Task: estimate the PBE result for ordered W<sub>0.5</sub>Mo<sub>0.5</sub>N (P-3m1) ([0001] axis strained uniaxially by -1.5%).
Answer: average Poisson strain 0.424 %

Task: estimate the AM05 result for GaAlNSb (R3m) (remark: doubtful).
Answer: average v<sub>F</sub> 4.974 10⁵ m/s

Q: What does PBE give for Co4NiSi10 (C2/m)?
A: The V/N is 12.9 Å³ per atom.

Q: What does PBE+D3(BJ) give for NaLiBa<sub>2</sub>As<sub>2</sub> (P-62m)?
A: The computed electronic band gap is 0.75 eV.

Task: estimate the PET-OMat-S (machine-learned potential) result for LaRh<sub>3</sub> (R-3m) ([11-20] axis strained uniaxially by +1%).
Answer: V/N 18.5 Å³ per atom
Measurements on unstrained LaRh3 (R-3m) find a volume of 18.06 Å³/atom (diffraction).

Q: What does vdW-DF-cx give for Ag5AsBr2 (#166) (under an applied pressure of 1.5 GPa)?
A: The density of electronic states g(E) within roughly 0.2 eV on either side of the Fermi level is 0.224 states/eV per atom.

Q: What does GW (G₀W₀@PBEsol) give for zinc blende ZnS (F-43m) (external pressure of 3 GPa)?
A: The computed minimum direct band gap is 3.268 eV.
Experimentally, ZnS (zinc blende, F-43m) at ambient pressure has a band gap of 3.7 eV.

Q: What does LDA give for ordered Mg<sub>0.5</sub>Zn<sub>0.5</sub>O (P-6m2) (biaxially strained by -1.5% in the (10-10) plane)?
A: The V/N is 10.7 Å³ per atom.